First-principles data

## RbTl4Cl5 (Cmcm)
r²SCAN+rVV10 results
theoretical band-gap energy: 2.77 eV

## Y5Co2C8Cl2 (Pm, No. 6)
PBE results
formation energy per atom: -0.63 eV atom⁻¹

## Hf2RuIr (Fm-3m)
r2SCAN results
net spin moment: 0.17 μB/atom

## KCo2O3 (P2_1, No. 4)
r²SCAN+U results
net spin moment: 0.00 μB/atom

## KTiF4 (Amm2)
r²SCAN+U results
net spin moment: 0.00 μB/atom

## Ba3CuO5 (I4/mcm)
r2SCAN results
formation energy per atom: -2.08 eV atom⁻¹

## TiCu4Zn (F-43m, No. 216)
r2SCAN results
calculated density: 7.95 g/cm^3
cohesive energy (E_coh): 3.69 eV atom⁻¹
total DOS at the Fermi energy: 0.26 per eV per atom

## Li5P3O4N4 (P1)
HSE06 results
theoretical min. direct gap: 7.56 eV

## Ac2CuNiO6 (Fm-3m)
r2SCAN results
formation energy per atom: -2.39 eV atom⁻¹

## Ba5PdZn4 (P-1, No. 2)
r2SCAN results
net spin moment: 0.00 μB/atom

## V2OF5 (C2, No. 5)
r²SCAN+U results
calculated density: 2.63 g/cm^3
E_compound − E_competing phases: 22 meV atom⁻¹

## Na3Sb2Te3 (R3), no spin
r²SCAN+rVV10 results
formation energy per atom: -0.55 eV atom⁻¹

## HfFe4Si2 (P4_2/mnm, No. 136)
PBE results
calculated density: 8.54 g/cm^3
E_compound − E_competing phases: 15 meV atom⁻¹
cohesive energy (E_coh): 5.52 eV atom⁻¹
total DOS at the Fermi energy: 0.48 per eV per atom

## MnGeO4 (I41md)
r²SCAN+U results
max. AM spin splitting: 0.31 eV
mean altermagnetic band splitting: 0.056 eV
E(lowest non-altermagnetic order) − E(lowest altermagnetic order): 1.7 meV per magnetic atom

## K3LiTi4O10 (Cmcm, No. 63)
r²SCAN+rVV10 results
net spin moment: 0.00 μB/atom

## AgCr2Te4 (Fd-3m, No. 227)
PBE results
volume per atom: 27.2 Å³/atom
experimental value: volume 26.25 Å³/atom (diffraction)